Computed values

Formula; Symmetry; System; Theory; Remark; Volume [Å³ per atom]; measured
H2O; P42nm; -; DFT (LDA); -; 5.2; H2O (R-3): volume = 8.32 Å³/atom (diffraction)
MgCuPCl; Pmm2; -; DFT-PBE; -; 22.9; -
CaMg₄Mn; P6̄m2; -; revPBE; -; 25.2; -
HfMoCN; R3m; -; DFT-PBE; -; 11.2; -
WTa₃Si₄; Pmm2; -; DFT-PBE; -; 15.8; -
MoSTe; R3m; +1% uniaxial strain along [1-100]; PET-OMat-S+D3(BJ) (machine-learned potential); -; 20.2; -
NbRuCo₂; P4/mmm; -; PET-OMat-S (machine-learned potential); -; 13.0; -
In₅PAs₄; I4̄m2; -; GFN1-xTB (tight binding); -; 27.8; -
AuGaTe₂; P3m1; -1% biaxial strain in the (0001) plane; PET-MAD-S 1.6 (machine-learned potential); -; 30.5; -
RuIr₃O₈; C2/m; -; PET-MAD-S 1.6 (machine-learned potential); -; 10.6; -
zinc-blende SiGe; F-43m; at 6 GPa; DFT-PBE; -; 20.5; -
Tl₂Ga₂P₂SbAs; Pmm2; -; SevenNet-0 (machine-learned potential); doubtful: it relaxed to a cell whose proportions differ from the given one's by over 8%; 28.0; -